W2AlN in P6_3/mmc
functional: r2SCAN meta-GGA
cell volume per atom: 12.8 Å³ per atom

NbRuRhCu in P4mm
functional: r2SCAN meta-GGA
cell volume per atom: 14.2 Å³ per atom

zinc-blende BP in F-43m
functional: r2SCAN meta-GGA
cell volume per atom: 11.6 Å³ per atom
observed: volume = 11.68 Å³/atom (diffraction)

KO3Br in R3m
functional: SevenNet-0 (machine-learned potential)
cell volume per atom: 18.5 Å³ per atom
observed: volume = 16.95 Å³/atom (diffraction)

vacancy-ordered double perovskite cesium chlorostannate, +1% biaxial strain in the (001) plane
functional: DFT (PBEsol)
cell volume per atom: 31.1 Å³ per atom
observed: unstrained Cs2SnCl6 (Fm-3m): volume = 30.97 Å³/atom (diffraction)

RuO2 in P42/mnm, +1% uniaxial strain along [001]
functional: WC
cell volume per atom: 10.4 Å³ per atom
observed: unstrained RuO2 (P42/mnm): volume = 10.46 Å³/atom (diffraction)

antiperovskite Ti3InC
functional: DFT (PBE)
cell volume per atom: 15.3 Å³ per atom

6H-SiC in P63mc, +3% uniaxial strain along [0001]
functional: DFT (PBEsol)
cell volume per atom: 10.6 Å³ per atom
observed: unstrained SiC (6-layer polytype, P63mc): volume = 10.36 Å³/atom (diffraction)